crystal	symmetry	functional	result	experiment
CrRuRh4	C2/m, no. 12	r2SCAN	magnetic moment per atom 0.18 μB per atom	-
HgPuH2Cl8	P-1	r2SCAN+rVV10	energy separation between the spin-up and spin-down valence band maxima 0.30 eV; onset of opposite-spin states above the bottom of the conduction band 1.05 eV	-
Mg2CdZn2Te5	I-4m2, no. 119	r2SCAN+rVV10	V_zz at the Zn nucleus 0.92 ×10²¹ V/m²; Zn-site field-gradient asymmetry parameter 0.24; abs(C_Q) for Zn 2.71 MHz; frequency of the uppermost Zn NQR line 0.805 MHz	-
C8H7N3O3S	P-1, no. 2	r2SCAN+rVV10	atomic volume 9.8 A^3/atom	volume 11.04 Å³/atom (293 K, diffraction)